Crystal	Space group	Case	Method	Remark	Result	measured
Sc-doped layered hexagonal GaN (41.7% of cation sites, layers held flat)	-	on a wurtzite-phase (0001) template at -2% epitaxial strain, single quasirandom Ga₂₈Sc₂₀N₄₈ supercell	r²SCAN	not checked against measurements	lattice constant a 3.271 Å; lattice constant c 5.017 Å	-
C54 TiGe2	Fddd	with a the shortest axis and c the longest	RPBE	-	lattice constant a 5.1169 Å; lattice constant b 8.742 Å; lattice constant c 8.8846 Å	a = 8.618, b = 5.037, c = 8.796 Å (powder XRD, on the paper's own axes)
wurtzite-type AlN with scandium substituted on 8.33% of the cation sites	-	(0001) film, biaxial strain ε = -1%, one quasi-random cation arrangement in an Al₄₄Sc₄N₄₈ cell	r2SCAN+rVV10	not checked against measurements	lattice constant a 3.110 Å; lattice constant c 5.022 Å	-
hexagonal Au₅Sr	P6/mmm, no. 191	-	RPBE	-	lattice constant a 5.7864 Å; lattice constant c 4.691 Å	a = 5.627, c = 4.616 Å (diffraction)
(In + V)-doped rutile TiO₂ (8-f.u. cell, Ti sites substituted with 1 In and 1 V)	-	lowest-energy configuration in the search, zero-stress geometry, symmetry P1, a ≤ b along the parent rutile axes	r2SCAN+rVV10	not checked against measurements	lattice constant a 4.635 Å; lattice constant b 4.639 Å; lattice constant c 2.983 Å; volume per formula unit 32.06 Å³; largest deviation of a cell angle from 90° 0.4 degrees	-
anatase polymorph of TiO₂ doped substitutionally with 1 Al (for Ti) and interstitially with 1 Li per 8 formula units	-	relaxed to zero stress, lowest-energy configuration sampled, SG P222, axes as in ideal anatase, a ≤ b	r2SCAN+rVV10	not checked against measurements	lattice constant a 3.788 Å; lattice constant b 3.788 Å; lattice constant c 9.388 Å; volume per formula unit 33.67 Å³; largest deviation of a cell angle from 90° 0.2 degrees	-
Hf-substituted AlN in the rocksalt structure (cation-site occupancy: 12.5% Hf, 4.17% compensating vacancies)	-	0 GPa, Al₄₀Hf₆N₄₈ quasirandom supercell, single configuration	DFT-LDA	not checked against measurements	lattice constant a 4.100 Å	-
(Gd + Ta)-doped rutile TiO₂ (8-f.u. cell, Ti sites substituted with 1 Gd and 1 Ta)	-	lowest-energy configuration in the search, zero-stress geometry, symmetry P1, a ≤ b along the parent rutile axes	r2SCAN+rVV10	not checked against measurements	lattice constant a 4.697 Å; lattice constant b 4.700 Å; lattice constant c 3.045 Å; volume per formula unit 33.60 Å³; largest deviation of a cell angle from 90° 2.0 degrees	-
CaTiO₃ in its perovskite form	-	(001)-oriented film under -1% biaxial strain, space group Pm, pseudocubic axes with a ≤ b	GGA-PBEsol	not checked against measurements	lattice constant a 3.766 Å; lattice constant b 3.766 Å; lattice constant c 3.843 Å; volume per formula unit 54.48 Å³; mean bond angle at the anions that join octahedra 153.3 degrees; largest deviation of a cell angle from 90° 1.1 degrees	-
polar Pca2₁ phase of ZrO₂ with 3.12 cat.% Ca and compensating vacancies on 1.56% of O sites	-	(001) film, biaxial strain ε = +2%, one quasi-random cation arrangement in a Zr₃₁CaO₆₃ cell	r²SCAN	not checked against measurements	lattice constant a 5.394 Å; lattice constant b 5.177 Å; lattice constant c 5.060 Å	-
wurtzite AlN with Dy on 16.7% of the cation sites	-	stress-free, one quasi-random Al40Dy8N48 cell	HSE	not checked against measurements	lattice constant a 3.226 Å; lattice constant c 5.082 Å	-
polar Pca2₁ phase of ZrO₂ with 3.12 cat.% Mg and compensating vacancies on 1.56% of O sites	-	(001) film, biaxial strain ε = 0%, one quasi-random cation arrangement in a Zr₃₁MgO₆₃ cell	DFT-LDA	not checked against measurements	lattice constant a 5.203 Å; lattice constant b 5.014 Å; lattice constant c 5.042 Å	-
Gd-doped layered hexagonal Al₀.₇₅Sc₀.₂₅N (2.08% of cation sites, layers held flat)	-	0 GPa, Al₃₅Sc₁₂GdN₄₈ quasirandom supercell, single configuration	r2SCAN+rVV10	not checked against measurements	lattice constant a 3.411 Å; lattice constant c 4.274 Å	-
wurtzite-type AlN with indium substituted on 16.7% of the cation sites	-	(0001) film, biaxial strain ε = +1%, one quasi-random cation arrangement in an Al₄₀In₈N₄₈ cell	GGA-PBEsol	not checked against measurements	lattice constant a 3.211 Å; lattice constant c 5.081 Å	-
calcium- and silicon-codoped wurtzite AlN, with 4.17% and 4.17% of cation sites occupied, respectively	-	0 GPa, Al₄₄Ca₂Si₂N₄₈ quasirandom supercell, single configuration	r2SCAN+rVV10	not checked against measurements	lattice constant a 3.122 Å; lattice constant c 5.000 Å	-
wurtzite-type Al₀.₇₅Sc₀.₂₅N with yttrium substituted on 16.7% of the cation sites	-	(0001) film, biaxial strain ε = -3%, one quasi-random cation arrangement in an Al₂₈Sc₁₂Y₈N₄₈ cell	r²SCAN	not checked against measurements	lattice constant a 3.253 Å; lattice constant c 5.263 Å	-